Computed values

Task: estimate the r2SCAN result for Pb3HgTe4 (space group P4/mmm) (under an applied pressure of 8 GPa).
Answer: a 4.343 Å, c lattice constant 12.32 Å, mass density 9.518 g/cm3, nearest-neighbor distance averaged over all atoms 3.045 Å, minimum first-shell distance around Hg 3.024 Å and maximum distance from Hg to its first-shell neighbors 3.071 Å

Task: estimate the r2SCAN result for Al7P6Sb (space group Cm) (at 1 GPa).
Answer: a 13.00 Å, b 3.924 Å, c lattice constant 11.76 Å, mass density 2.761 g/cm3, nearest-neighbor distance averaged over all atoms 2.378 Å and minimum first-shell distance around Sb 2.577 Å

Q: What does HSE06 give for Pb3O4 (trilead tetraoxide) (space group Pbam) (-1% equibiaxial strain in (001))?
A: The a is 7.071 Å, the b is 9.846 Å, the c lattice constant is 3.450 Å, the mass density is 9.480 g/cm3, the nearest-neighbor distance averaged over all atoms is 2.203 Å and the minimum first-shell distance around Pb is 2.135 Å.
Experiment gives unstrained Pb3O4 (P42/mbc) a density of 9.1 g/cm³ (298 K).

Task: estimate the r2SCAN result for CdHgZn6Te8 (space group Cm) (+3% uniaxial strain along [010]).
Answer: a 29.84 Å, b 4.518 Å, c lattice constant 7.495 Å, mass density 5.860 g/cm3, nearest-neighbor distance averaged over all atoms 2.673 Å and minimum first-shell distance around Cd 2.785 Å

Task: estimate the r2SCAN result for In3Al2BP6 (space group P3m1) (under an applied pressure of 6 GPa).
Answer: a 3.831 Å, c lattice constant 19.11 Å, mass density 4.068 g/cm3, nearest-neighbor distance averaged over all atoms 2.285 Å, minimum first-shell distance around B 1.917 Å and maximum distance from B to its first-shell neighbors 1.917 Å

Q: What does PBEsol give for YSH (space group P-6m2)?
A: The a is 3.702 Å, the c lattice constant is 3.680 Å, the mass density is 4.637 g/cm3 and the nearest-neighbor distance averaged over all atoms is 2.365 Å.

Task: estimate the PBEsol result for La2InGa (space group P4/mmm).
Answer: a 3.787 Å, c lattice constant 7.669 Å, mass density 6.981 g/cm3 and nearest-neighbor distance averaged over all atoms 3.260 Å

Q: What does r2SCAN give for Au5InF8 (space group R-3m) (remark: doubtful)?
A: The a is 5.887 Å.

Q: What does r²SCAN+rVV10 give for ReCl6 (rhenium(VI) chloride) (space group P-31m) (-1% equibiaxial strain in (0001))?
A: The a is 5.862 Å, the c lattice constant is 5.450 Å, the mass density is 4.085 g/cm3, the nearest-neighbor distance averaged over all atoms is 2.282 Å, the minimum first-shell distance around Re is 2.282 Å and the maximum distance from Re to its first-shell neighbors is 2.282 Å.

Task: estimate the PBEsol result for Fe7InCN (space group F-43m).
Answer: a 7.493 Å, mass density 8.395 g/cm3 and nearest-neighbor distance averaged over all atoms 2.022 Å

Q: What does r2SCAN give for TiCoPtAl (space group Pmma)?
A: The a is 5.475 Å, the b is 3.679 Å, the c lattice constant is 5.459 Å, the mass density is 9.933 g/cm3, the nearest-neighbor distance averaged over all atoms is 2.554 Å and the minimum first-shell distance around Pt is 2.583 Å.

Task: estimate the r²SCAN+rVV10 result for Zr2TiS6 (space group P-31m) (P-31m chemical order, 67% hetero-pairs).
Answer: a 6.223 Å, c lattice constant 5.813 Å, mass density 3.600 g/cm3 and nearest-neighbor distance averaged over all atoms 2.474 Å

Task: estimate the r2SCAN result for La2Mo4O15 (space group P21/c) (+0.5% biaxial strain in the (001) plane).
Answer: a 9.119 Å, b 12.87 Å, c lattice constant 13.98 Å, mass density 4.804 g/cm3, nearest-neighbor distance averaged over all atoms 1.819 Å and minimum first-shell distance around Mo 1.711 Å
As measured, La2Mo4O15 (P21/c) has a = 9.036 Å (X-ray and neutron powder diffraction, on the paper's own axes).

Task: estimate the rVV10 result for C15H15N3O2 (space group P-1).
Answer: a 8.144 Å, b 8.332 Å, c lattice constant 11.07 Å, mass density 1.411 g/cm3, nearest-neighbor distance averaged over all atoms 1.149 Å and minimum first-shell distance around H 1.032 Å
Experimentally, C15H15N3O2 (P-1) has a = 8.252, b = 8.511, c = 11.23 Å (single crystal, 120 K, single-crystal X-ray diffraction, on the paper's own axes).

Q: What does PBEsol give for Na2ScInCl6 (space group R3) (R3 order with 100% unlike pairs)?
A: The a is 6.956 Å, the c lattice constant is 18.99 Å, the mass density is 2.619 g/cm3 and the nearest-neighbor distance averaged over all atoms is 2.591 Å.

Task: estimate the r²SCAN+rVV10 result for NbSnPtTe6 (space group R3) (-2% equibiaxial strain in (0001)).
Answer: a 7.054 Å, c lattice constant 18.07 Å, mass density 7.497 g/cm3, nearest-neighbor distance averaged over all atoms 2.741 Å, minimum first-shell distance around Nb 2.768 Å and maximum distance from Nb to its first-shell neighbors 2.792 Å

Task: estimate the r2SCAN result for YNiCuZn (space group R3m) (uniaxial strain ∥ [11-20]: +2%).
Answer: a 4.157 Å, c lattice constant 13.44 Å, mass density 6.756 g/cm3, nearest-neighbor distance averaged over all atoms 2.510 Å, minimum first-shell distance around Ni 2.425 Å and maximum distance from Ni to its first-shell neighbors 3.004 Å

Q: What does r²SCAN+rVV10 give for PbSnS2 (space group Amm2) (+0.5% biaxial strain in the (001) plane)?
A: The a is 4.168 Å, the b is 4.122 Å, the c lattice constant is 11.62 Å, the mass density is 6.489 g/cm3, the nearest-neighbor distance averaged over all atoms is 2.631 Å and the minimum first-shell distance around S is 2.522 Å.
Measurements on unstrained PbSnS2 (teallite, GeS type, Pnma) find a density of 6.501 g/cm³ (298 K, X-ray diffraction).

Task: estimate the r2SCAN result for Hf2O3 (hafnium sesquioxide) (space group C2/m) (uniaxial strain ∥ [010]: +0.75%).
Answer: a 5.348 Å, b 9.238 Å, c lattice constant 5.424 Å, mass density 10.43 g/cm3, nearest-neighbor distance averaged over all atoms 2.134 Å and minimum first-shell distance around Hf 2.101 Å

Q: What does r2SCAN give for LaPt4CuGa2 (space group C2/m) (+0.75% biaxial strain in the (001) plane)?
A: The a is 7.430 Å, the b is 4.286 Å, the c lattice constant is 9.175 Å, the mass density is 13.25 g/cm3, the nearest-neighbor distance averaged over all atoms is 2.627 Å and the minimum first-shell distance around La is 3.126 Å.

Task: estimate the PBEsol result for In2AlSb3 (space group Cmcm).
Answer: a 5.868 Å, b 18.94 Å, c lattice constant 5.498 Å, mass density 6.759 g/cm3 and nearest-neighbor distance averaged over all atoms 2.909 Å

Q: What does r2SCAN give for In7Te10 (space group R32) (+0.75% biaxial strain in the (0001) plane)?
A: The a is 15.38 Å, the c lattice constant is 19.15 Å, the mass density is 5.280 g/cm3, the nearest-neighbor distance averaged over all atoms is 2.792 Å, the minimum first-shell distance around Te is 2.744 Å and the maximum distance from Te to its first-shell neighbors is 2.875 Å.
In the lab, unstrained In7Te10 (R32) shows a = 14.873, c = 18.91 Å (diffraction).

Task: estimate the PBEsol result for PuGa2 (space group P6/mmm) (+0.75% equibiaxial strain in (11-20)).
Answer: a 4.531 Å, c lattice constant 3.284 Å, mass density 10.98 g/cm3, nearest-neighbor distance averaged over all atoms 2.757 Å, minimum first-shell distance around Ga 2.599 Å and maximum distance from Ga to its first-shell neighbors 2.625 Å
Measurements on unstrained PuGa2 (AlB2 type, P6/mmm) find a = 4.248, c = 4.107 Å. Measurements on unstrained PuGa2 (AlB2 type, P6/mmm) find a density of 9.77 g/cm³ (X-ray).

Task: estimate the HSE06 result for Mg4ZnHgAs4 (space group P3m1).
Answer: a 4.213 Å, c lattice constant 13.58 Å, mass density 5.273 g/cm3, nearest-neighbor distance averaged over all atoms 2.668 Å, minimum first-shell distance around Mg 2.586 Å and maximum distance from Mg to its first-shell neighbors 3.002 Å